Calculated properties

Formula	Space group	System	Functional	Remark	Result	measured
Ag3CuI4	P-43m, no. 215	+2.4% equibiaxial strain in (110)	GFN1-xTB (tight binding)	-	hole mass (harmonic mean over directions) 0.909 m_e; energy relative to the unstrained cell 6.672 meV/atom; mean in-plane stress, positive in tension 1.317 GPa	-
Co3InPbS2	R-3m, no. 166	-	PBE	doubtful: the gap is so narrow that the bands may be inverted	mean electron mass 1.58 electron masses	-
W2MoSi6	C222, no. 21	-0.5% [001] uniaxial strain	MACE-MPA-0 (machine-learned potential)	without LO-TO splitting	top optical phonon 438 cm⁻¹	-
Na2VSi3O9	R3, no. 146	-	PBE+U	-	lattice constant a 9.846 Å; lattice constant c 14.43 Å	-
spinel cadmium aluminum oxide	-	-	r²SCAN+D3(BJ)	-	energy of formation -2.8 eV per atom	formation enthalpy = -1917 kJ/mol (298 K, Kubaschewski's thermochemical tables)
dibarium silicide	Fm-3m, no. 225	-	BLYP+D3(BJ)	-	bulk modulus 25 GPa	-
PbSrTi2O6	P4/mmm	-	SevenNet-0 (machine-learned potential)	-	energy of formation -2.8 eV per atom	-
SnSiO4	Cmmm, no. 65	-	HSE06	-	calculated band gap 4.0 eV	-
defect chalcopyrite CdAl2Te4	I-4, no. 82	+3% biaxial strain in (001), no Poisson relaxation	PET-OMat-S (machine-learned potential)	-	energy relative to the unstrained cell 9.732 meV/atom; mean in-plane stress, positive in tension 1.424 GPa	-
CdHgSSe	R3m, no. 160	+2.4% [0001] uniaxial strain, lateral dimensions fixed	Stillinger-Weber (force field)	-	lowest optical phonon at the zone centre (negative if imaginary) 64.11 cm⁻¹	-
Ti4Fe2O	C2/m, no. 12	+1.5% equibiaxial strain in (001)	PBE	doubtful	density of states within about 0.2 eV of the Fermi level 0.960 states/eV per atom; energy relative to the unstrained cell 4.194 meV/atom; mean in-plane stress, positive in tension 3.277 GPa	-
WCoSi4	P4/mmm, no. 123	-	r²SCAN	-	density of states within about 0.2 eV of the Fermi level 0.254 states/eV per atom	-
In5P2Sb3	Imm2, no. 44	-1% [010] uniaxial strain	r²SCAN	-	energy relative to the unstrained cell 0.733 meV/atom; uniaxial stress, positive in tension -0.742 GPa	-
ScIn2N3	Cmc21	+1% uniaxial strain along [001]	MACE-MPA-0 (machine-learned potential)	-	volume 16 Å³ per atom	-
TaNbS5	Amm2, no. 38	-	r²SCAN	-	density of states within about 0.2 eV of the Fermi level 0.538 states/eV per atom	-
beta-trisilicon tetranitride	P6_3/m, no. 176	-	SevenNet-l3i5 (machine-learned potential)	-	lowest optical phonon at the zone centre (negative if imaginary) 161.9 cm⁻¹	-
Sr2TiSnO6	P4/mmm, no. 123	P4/mmm-ordered, unlike-pair fraction 67%	MACE-MPA-0 (machine-learned potential)	-	energy relative to the Fm-3m order 17.29 meV/atom	-
tungsten trisulphide	I4/mcm, no. 140	pressurized to 3 GPa	rev-vdW-DF2	-	volume 21 Å³ per atom	-
Sn7Ge2Si7	P3m1, no. 156	-	GFN1-xTB (tight binding)	without LO-TO splitting	top optical phonon 450 cm⁻¹	-
TaNbV2Ni2	Amm2	-	PBE	-	energy of formation -0.2 eV per atom	-
Fe5Mn3	Im-3m	-	LDA	-	density of states within about 0.2 eV of the Fermi level 1.367 states/eV per atom; spin polarisation near the Fermi level 51.59 %; largest spin moment on one atom 2.015 μB	-
TaNbP2	P3m1, no. 156	-	PBE	-	energy of formation -0.5 eV per atom	-
ZnSnBi2	R3m, no. 160	+1.5% [11-20]/[0001] shear strain	PET-MAD-S 1.6 (machine-learned potential)	-	energy relative to the unstrained cell 0.279 meV/atom; shear stress 0.193 GPa	-
δ-MoN	P63mc	-	vdW-DF-cx	-	density of states within about 0.4 eV of the Fermi level 0.399 states/eV per atom	-